DFT results

Formula  Symmetry  Case  expt.  Theory  Remark  Result
Al4TeSe2S  P3m1  P substituting for Se (site 2 of 2), 1 in 8  -  PBE+D3(BJ)  -  substitution energy 1.55 eV
InGaNSb  R3m  -  -  r2SCAN  -  density of states within about 0.4 eV of the Fermi level 0.184 states/eV per atom
(100) RuNiAl3 surface  I4mm  slab thickness = 10.7 Å  -  r2SCAN  -  work function 4.05 eV
YPtGa3  I-4m2  neutral Pt vacancy, simulation box of 25 atoms  -  r²SCAN+D3(BJ)-ATM  -  density of states within about 0.4 eV of the Fermi level 0.363 states/eV per atom
Ca2TiGeO6  P4/mmm  -  -  PBEsol  -  calculated band gap 1.89 eV
ZrNbMo2S8  P3m1  Sb substituting for Mo (site 2 of 2), 1 of 6 replaced  -  vdW-DF-C09  -  density of states within about 0.4 eV of the Fermi level 0.365 states/eV per atom
chromium disulfide  I-42d  -  -  LDA  -  lattice constant a 4.914 Å; lattice constant c 9.503 Å; density 3.360 g/cm³; mean distance to the nearest neighbour 2.130 Å; shortest distance between two atoms 2.130 Å
ordered MoS0.75Se0.5Te0.75  P3m1  -  -  PBE+D3(BJ)  -  lattice constant a 3.302 Å; lattice constant c 25.59 Å
rock-salt MgS  Fm-3m  (001) surface, 12.9 Å film  -  PBE  doubtful: it includes the strain energy of another functional's geometry  surface energy 0.38 J/m2
W4Te5Se3  -  sheet  -  r2SCAN  doubtful: it includes the strain energy of another functional's geometry  energy of mixing from WTe2 and WSe2 as such sheets 0.010 meV/atom
PbSi2Ge3  Pmn21  -  -  PBE  -  formation energy 0.16 eV/atom
(100) B27 titanium monosilicide surface  -  slab thickness = 12.9 Å  -  vdW-DF-C09  -  density of states within about 0.2 eV of the Fermi level 0.526 states/eV per atom
NiAl2  I4/mmm  Ga substituting for Al, 1 of 18 replaced  -  PBEsol  -  lattice constant a 3.132 Å; lattice constant c 8.033 Å; mean distance from the doped site to its 10 nearest neighbours 2.622 Å; change in volume per atom 0.068 %
BiSbTe3  -  Mn substituting for Bi in a sheet, 1 of 4 replaced  -  HSEsol  -  calculated widest gap near the Fermi level 0.887 eV; calculated gap between filled and empty levels 0.059 eV; net spin moment of the cell 4 μB; largest spin moment on one atom 4.197 μB
(001) rock-salt magnesium selenide surface  -  slab thickness = 13.6 Å  -  PBEsol  -  electron affinity 3.51 eV
Pb2TiTaO6  P4/mmm  neutral Pb vacancy, 30-site supercell, all Δμ = 0 relative to the elemental phases  -  SevenNet-l3i5 (machine-learned potential)  -  formation energy -1.79 eV
SrHfO3  P4/mbm  -  -  SevenNet-l3i5 (machine-learned potential)  -  volume 14.0 Å³/atom
lithium calcium silicate  I-42m  Ge substituting for Si, 1 of 4 replaced  -  PBEsol  -  substitution energy 3.55 eV
ordered In0.5Ga0.5Se0.5Te0.5  R3m  two-dimensional (2D) nanosheet, 1L nanosheet  -  PBE+D3  doubtful  ionization energy 5.42 eV
Lu3NbO7  Cmcm  -  -  RPBE  doubtful: it includes the strain energy of another functional's geometry  formation energy -3.14 eV/atom
(100) LaIrSi3 surface  I4mm  slab thickness = 8.5 Å  -  PBEsol  -  mean distance to the nearest neighbour 2.511 Å; distance between the film's outermost nuclei 6.439 Å; shortest distance between two atoms 2.304 Å
cubic perovskite CsCdBr3  Pm-3m  -  volume = 30.28 Å³/atom (diffraction)  PET-OMat-S (machine-learned potential)  -  volume 35.5 Å³/atom
(100) Be3Ni surface  I4/mmm  slab thickness = 9.4 Å  -  PBEsol  -  surface energy 2.54 J/m2
LiRuGa2  Fm-3m  Ag substituting for Li, 1 of 8 replaced  -  PBE  -  lattice constant a 6.092 Å; mean distance from the doped site to its 8 nearest neighbours 2.730 Å; change in volume per atom 1.076 %